We ran r²SCANh on Ba2 O6 Sr1 Te1 (No. 148) and found that its heat of formation is -2.6 eV per atom.

We ran r2SCAN meta-GGA on Al1 Ba2 Ge2 (No. 72) and found that its volume is 32 Å³ per atom.

We ran Boltzmann equation in the hybrid HSE06, with Co's mass set to 27 on calcium-ferrite-type CaCo2O4 (temperature: 300, grain: 20, mass of: Co, mass: 27.0) and found that its proportion of lattice thermal conductivity due to interband phonon tunnelling at 300 K (Boltzmann transport, HSE06, modified mass for one element) is 2.00 %, its four-phonon scattering fraction for heat-carrying phonons at 300 K (BTE, HSE06, one element's mass changed) is 4.0 %, its MFP above which phonons carry half of the heat at 300 K (HSE06 Boltzmann transport, mass of one element altered) is 42.9 nm, its a-axis lattice thermal conductivity at 300 K (BTE, HSE06, atomic mass of one element modified) is 19.61 W/(m K), its κ_L along b at 300 K (BTE, HSE06, one element's mass modified) is 57.15 W/(m K) and its lattice thermal conductivity along the c axis at 300 K (BTE, HSE06) with the atomic mass of one element altered is 19.56 W/(m K).

When Ag1 Zr2 (No. 139) is calculated with r2SCAN meta-GGA, the volume is 21 Å³ per atom. As measured, it has a volume of 21.08 Å³/atom (diffraction).

When Mo1 O6 Sc2 (No. 150) is calculated with r²SCAN+U, the bulk modulus is 168 GPa.

We ran r²SCAN+rVV10 on Si1 Sn3 Zr5(21-30) (No. 193) and found that its surface energy σ is 1.9 J m-2.

When N3 Si1 V4 (No. 63) is calculated with r²SCAN, from the Fermi surface, the direction-averaged plasma frequency is 2.04 eV.

We ran PBE0 on Lu2 O7 Zr2 (No. 12) (remark: without LO-TO splitting) and found that its highest optical phonon frequency at Γ is 859 cm-1.

When Ca3 Ga11 (No. 71) is calculated with r²SCAN+rVV10, the middle principal plasma frequency normalised by the highest is 0.95, the solar absorptance of a flat surface is 31 %, the light transmittance τ_v of a layer of thickness 10 nm under daylight illumination is 15 %, the quasi-static Q_LSPR (−ε_1/ε_2) at 633 nm is 0.19, the R(633 nm) is 63 % and the absolute reflectance anisotropy between polarizations at 633 nm is 6 points.

When Ba5 Bi3 O1 (No. 69) is calculated with HSE06 hybrid DFT, the volume is 39 Å³ per atom.

We ran r²SCAN+rVV10 on InAsO3 (Pnma) and found that its bulk modulus is 131 GPa.

When Te2 Zr1 (No. 164) is calculated with r²SCAN, from the Fermi surface, the ⟨ω_p⟩ (r2SCAN) is 2.58 eV.

We ran Eliashberg theory (on r²SCAN's linear response, with PBEsol's spin-orbit correction) on Sr2PtGa (R3m) and found that its λ × mean-squared phonon energy from r2SCAN (SOC correction included, if any) is 55 meV² and its ω_log (r2SCAN, with any SOC correction) is 8.3 meV.

We ran HSE06 hybrid DFT on TlGaSi2O6 (I41/a) and found that its calculated energy band gap is 5.8 eV.

When Br2 Ni5 O12 S4 (No. 2) is calculated with r²SCAN+U, the modulus of rigidity is 34 GPa and the modulus of elasticity in tension is 88 GPa.

When Cl1 Ge1 H3 (No. 36) is calculated with optB86b-vdW, the volume is 16 Å³ per atom.

When Bi3 Ca7 O2 (No. 65) is calculated with vdW-DF-cx, the heat of formation is -1.6 eV per atom.

When MgZr5N6 (C2/m) is calculated with r²SCAN+rVV10, for the best-conducting or the mean polarisation, the ħω_p of the lowest plasmon (most conductive polarisation or polarisation average) is 2.74 eV.

When ordered Hg0.75Zn0.25Te(110) (No. 121) is calculated with r2SCAN meta-GGA, the surface energy σ is 0.2 J m-2.

When Ge1 Mg2 N4 Sn1 (No. 7) (temperature: 900, bands: hse06, carriers: electrons, doping: 19) is calculated with AMSET without the carriers' screening of phonons (r²SCAN's bands fitted to HSE06's, with spin-orbit coupling), the AMSET thermopower at n = 10¹⁹ cm⁻³ and T = 900 K is -240 μV K⁻¹, the AMSET-calculated power factor (PF) at 900 K, maximised over electron concentration is 4.6 μW/(cm K²), the n-type PF_max at 900 K (AMSET, best axis) is 4.7 μW/(cm K²), the n-type power factor anisotropy at 900 K (AMSET, best-axis peak over worst-axis value at the same doping) is 1.0 and the maximum n-type thermoelectric figure of merit at 900 K for an assumed κ_L is 0.31.

We ran a thermal average over PBEsol's bands (fitted to HSE06's, with spin-orbit coupling) on ordered Mg0.25Cd0.75Se (No. 121) (carriers: holes) and found that its valence-band conductivity effective mass based on HSE06 bands is 0.898 mₑ.

When Lu4 O9 Ra3(01-15) (No. 148) is calculated with r2SCAN meta-GGA, the surface energy σ is 1.2 J m-2.

When PdV2O6 (P-1) (temperature: 300) is calculated with HSE06 hybrid DFT, the BTE-predicted c-direction phonon thermal conductivity κ_ph at 300 K in HSE06 is 6.16 W/(m K).

When B2 Mg1 O6 Ra2 (No. 166) is calculated with a photodiode's simulation (drift-diffusion, with HSE06's gap and AMSET on r²SCAN's bands), the product of 3 dB bandwidth and QE is 0.00 GHz and the quantum efficiency under 213 nm illumination is 0.00 %.